At the r²SCAN level, eta-AuSn₄ (Ccce) (+3% [010] uniaxial strain, lateral dimensions fixed) shows an average nearest-neighbor distance of 2.903 angstrom, a minimum first-shell distance around Sn of 2.903 angstrom and a distance from Sn to its farthest first-shell neighbor of 3.124 angstrom.

At the LDA level, YSi₂ (C2/c) (fixed NpSi₂ cell) shows a DOS near E_F (about ±0.4 eV) of 0.438 states/eV per atom.

At the HSE06 level, Ruddlesden-Popper Ba₂SnO₄ shows a c33 of 193.0 GPa, a c44 of 46.16 GPa, a ν (Hill average) of 0.279, a longitudinal sound speed in the polycrystalline material of 5.274 km s⁻¹, a transverse sound velocity v_t of the polycrystalline aggregate of 2.921 km s⁻¹ and a Θ_D (elastic) of 381.8 K.

According to PBEsol, FeTi₂Ga₂ (P4/mbm) has a DOS near E_F (about ±0.2 eV) of 0.617 states/eV per atom, a spin polarisation in the vicinity of the Fermi level of -0.02 % and a largest local magnetic moment (spin contribution) of 1.575 μB.

At the r²SCAN level, CrMnSb₂O₈ (Cmmm) shows a distance from Sb to its farthest first-shell neighbor of 2.016 angstrom.

At the PBEsol+DMFT level, Ir₅CoAl₄ (P4/mmm) (ε_biax = -1% in the (001) plane) shows a largest lasting magnetic moment of any d shell in the paramagnetic regime of 1.829 μB and a largest instantaneous d-shell moment m_inst of 2.021 μB.

At the PET-MAD-S 1.6+D3(BJ) (machine-learned potential) level, C₄H₄TlI₃N₂ (P1̄) shows a bulk modulus B of 8 GPa.

When Sb2SeTe2 (R-3m) is measured, the band gap is 0.34 eV (296 K, optical transmission). At the r2SCAN+D4 level, tetradymite-type Sb₂SeTe₂ (remark: doubtful: the gap is so narrow that the bands may be crossed or inverted) shows a calculated minimum direct energy gap of 0.132 eV.

According to r²SCAN, Pd5AuSb3 (P63/mcm) (at 2.5 GPa) has a DOS near E_F (about ±0.4 eV) of 0.372 states/eV per atom.

At the Stillinger-Weber (force field) level, ordered Hg₀.₂₅Cd₀.₇₅Se (R3m) shows an average volume per atom of 27.8 Å^3/atom.

At the r²SCAN level, Mg₂La₂Sb₂As (I4/mmm) shows an E_form of -0.98 eV per atom.

At the PBEsol0 level, AgCdGaTe₃ (Cc) shows a calculated bandgap energy of 1.39 eV.